DFT results

Calculations on BaPd₄Sb₃ [Cmcm] with r2SCAN yield a calculated electronic band gap of 0.00 eV.

Calculations on CdGeSe₃ [C222] with r2SCAN+rVV10 yield a ΔEf of -0.45 eV per atom.

Calculations on BiMgO₃ [R3] with HSE06 with spin-orbit coupling yield a ΔEg (smallest vertical gap minus band gap, HSE06 with SOC) of 0.65 eV and an Eg(HSE06) − Eg(HSE06+SOC) of 0.00 eV.

Calculations on scheelite-type hafnium(IV) silicate [I4₁/a] with r2SCAN yield a shear modulus of 123 GPa and an elastic modulus (E) of 319 GPa. In the lab, HfSiO4 (I41/amd) shows a Young's modulus of 297 GPa (powder, nanoindentation).

With r2SCAN, we obtain for Cu₂GaBS₄(101) surface [I4̄] a surface energy γ of 0.49 J m⁻².

Calculations on ordered W₀.₇₅Mo₀.₂₅(310) surface [Pm3̄n] with r2SCAN+rVV10 yield a surface energy γ of 3.94 J m⁻².

Calculations on ordered Hf₀.₇₅Ti₀.₂₅ [P6̄m2] with r2SCAN yield a √⟨v_F²⟩ of 3.00 10⁵ m/s, a plasma frequency along the a axis of 2.76 eV, a Drude plasma frequency for E ∥ b of 2.76 eV and a Drude plasma frequency for E ∥ c of 2.86 eV.

Calculations on triclinic thallium antimony disulfide with r2SCAN yield a volume per atom of 28.0 Å³/atom. Experiment gives it a volume of 26.66 Å³/atom (diffraction).

With r2SCAN, we obtain for ordered HgSn₀.₅Si₀.₅P₂ [I4̄] a net spin moment of 0.00 μB/atom.

Calculations on KSiAs [P6₃mc] with r2SCAN+rVV10 yield a ΔEf of -0.31 eV per atom.

Calculations on B1 lanthanum monophosphide with r2SCAN yield a net spin moment of 0.00 μB/atom.

Calculations on ScSbTe₃(001) surface [Pnma] with r2SCAN+rVV10 yield an ionization potential (IP) of 5.12 eV.

Calculations on InGa₅N₆ [P4̄m2] with HSE06 yield a net spin moment of 0.00 μB/atom.

Calculations on the (001) surface of CsAlTe2 [C2/c] with r2SCAN+rVV10 yield a surface energy γ of 0.23 J m⁻².

Calculations on BaCo₂MnO₆ [R3̄] with r2SCAN+U (remark: the magnetic order is undecided) yield a net spin moment of 0.30 μB/atom.

Calculations on Cu3PSe3S [Cm] with derived from AMSET without the carriers' screening of phonons (r2SCAN's bands fitted to HSE06's, with spin-orbit coupling), and from the phonons' Boltzmann equation (r2SCAN) yield a peak n-type ZT at 300 K with the calculated lattice thermal conductivity of 0.15.